DFT results

When V(Te)⁰ in titanium telluride (Ti3Te2) [No. 139] (45-atom supercell, Ti-rich conditions) is calculated with PET-MAD-S 1.6 (machine-learned potential) (remark: doubtful: it includes the strain energy of another functional's geometry), the formation energy is 0.95 eV.
We ran BEEF-vdW on the Fe-Pt-Co-Ni compound Fe3Pt5CoNi [No. 6] and found that its volume is 14.0 Å³ per atom.
We ran PBEsol on MgCu2-type Co2La and found that its formation energy is -0.06 eV per atom.
When Rb8SeSTe2 [No. 10] is calculated with WC, the energy of mixing from Rb4SeTe and Rb4STe in the R-3m structure is 0.673 meV/atom.
When Au substituting for Co in Sc2Ru3Co [R-3m] (1 in 4) is calculated with r²SCAN, the density of states within about 0.4 eV of the Fermi level is 0.854 states/eV per atom, the spin polarisation near the Fermi level is -16.54 %, the net spin moment of the cell is 2.3 μB and the largest spin moment on one atom is 1.470 μB.
We ran HSE06 on Ba3SiO5 [No. 140] and found that its calculated widest gap near the Fermi level is 5.014 eV and its calculated gap between filled and empty levels is 5.014 eV.
When LaZn5Ga7 [C2] is calculated with HSE12s (remark: doubtful), the density of states within about 0.4 eV of the Fermi level is 0.307 states/eV per atom.
We ran HSE06 on a (100) film of BaAgCuSb2 (about 7 Å thick (on the ordered crystal's own axes), with Co for the outermost Cu) and found that its density of states within about 0.2 eV of the Fermi level is 0.351 states/eV per atom, its spin polarisation near the Fermi level is 9.43 % and its largest spin moment on one atom is 1.790 μB.
We ran HSEsol on a (001) thin film of scandium selenide (ScSe2) (with a thickness of about 10 Å) and found that its calculated smallest direct gap is 1.966 eV.
When CSnPb2 [No. 31] is calculated with OFR2, the density of states within about 0.4 eV of the Fermi level is 0.425 states/eV per atom.
We ran mBEEF on the (11-20) face of Sc2SbSe [No. 187] (5.9 Å thick film) and found that its density of states within about 0.2 eV of the Fermi level is 0.515 states/eV per atom.
We ran MACE-MPA-0 (machine-learned potential) on the Mo-Rh-Pt compound MoRhPt [No. 107] and found that its bulk modulus is 259 GPa.
We ran PET-OMat-S (machine-learned potential) on Ca substituting for Ba (12-fold site) in Ba2SrIn [P4mm] (1 in 16) and found that its substitution energy is 0.09 eV.
We ran SG4 on cesium rubidium scandium sulfide (CsRb3Sc4S8) [No. 160] (remark: doubtful: it includes the strain energy of another functional's geometry) and found that its energy of mixing from CsScS2 and RbScS2 in the R3m structure is 3.351 meV/atom.
When the (11-20) surface of AgAl7 [R-3m] (7.2 Å film) is calculated with PBEsol, the work function is 4.09 eV.
We ran PBEsol on Hg substituting for Zn (9-fold site) in Y3Zn4Al7 [C2/m] (1 in 12) and found that its density of states within about 0.4 eV of the Fermi level is 0.366 states/eV per atom.
We ran HSE12s on the (11-20) face of Ti-W-Ru compound Ti3WRu4 [No. 166] (4.3 Å thick film) and found that its work function is 4.50 eV.
When the (110) face of Mg-Pd-In compound Mg2Pd2In3 [No. 12] (7.8 Å thick film) is calculated with SCAN+rVV10, the density of states within about 0.2 eV of the Fermi level is 0.389 states/eV per atom.
We ran PBEsol on the (100) face of Zn3Sr2As2O2 [No. 139] (6.1 Å thick film) and found that its electron affinity is 3.61 eV.
We ran PBEsol on C(i)⁰ in Ti-Nb-Ru-Al compound TiNb2Ru4Al [No. 166] (supercell of 32 atoms) and found that its density of states within about 0.4 eV of the Fermi level is 0.402 states/eV per atom.
We ran DD-r2SCANH on wurtzite BeO [P63mc] and found that its calculated widest gap near the Fermi level is 11.51 eV and its calculated gap between filled and empty levels is 11.51 eV. In experiments on it, the band gap is 10.6 eV (wurtzite).
We ran PBEsol on V(O)⁰ (site 3 of 3) in layered perovskite Ta2SrK2O7 (supercell of 24 atoms) (remark: doubtful) and found that its net spin moment of the cell is 0.248 μB and its largest spin moment on one atom is 0.031 μB.
We ran r²SCAN on Mo2AsP2 [No. 8] and found that its formation energy is -0.46 eV per atom.
When Ru2SrBaTe2O12 [No. 5] is calculated with SevenNet-l3i5 (machine-learned potential), the volume is 15.3 Å³ per atom.